DFT results

We ran GW (G₀W₀@PBE) on rhombohedral AlGaO3 (space group R32) and found that its theoretical band gap is 6.33 eV. In the lab, AlGaO3 (alloy, R-3c) shows a band gap of 6.45 eV (film, XPS energy-loss onset).
When an atomically thin sheet of Pb3CaI8 is calculated with PET-MAD-S 1.6 (machine-learned potential) (remark: without LO-TO splitting), the top optical phonon is 173 cm⁻¹.
When rhombohedral NbLi2PO6 (space group R3) is calculated with PBE0@PBE, the theoretical smallest direct gap is 5.957 eV.
We ran PET-OMat-S (machine-learned potential) on Cs2MnFeS4 (space group Imm2) (-1% biaxial strain in the (001) plane) (remark: not the ground state) and found that its volume is 29.1 Å³ per atom.
When fcc Rh is calculated with GFN1-xTB (tight binding), the shear modulus (Hill average) is 86.73 GPa, the Young's modulus (Hill average) is 226.3 GPa, the elastic constant C11 is 299.8 GPa, the elastic constant C12 is 140.2 GPa, the elastic constant C44 is 91.67 GPa and the Poisson's ratio (Hill average) is 0.305. When it is measured, the shear modulus is 153 GPa, the Young's modulus is 370 GPa, the C11 is 412.6 GPa (single crystal, 300 K), the C12 is 194 GPa (single crystal), the C44 is 184 GPa (single crystal) and the Poisson's ratio is 0.27.
We ran AM05 on TiVC2 (space group P4/mmm) (remark: doubtful: it includes the strain energy of another functional's geometry) and found that its energy of formation is -0.71 eV per atom.
When GeSnO3 (space group Amm2) is calculated with PBEsol, the energy of formation is -1.32 eV per atom.
We ran PBEsol on hexagonal Zn5La (space group P6/mmm) ((0001)-plane biaxial strain: -2.4%, cell clamped out of plane) and found that its density of states within about 0.2 eV of the Fermi level is 0.360 states/eV per atom and its mean in-plane stress, positive in tension is -5.322 GPa.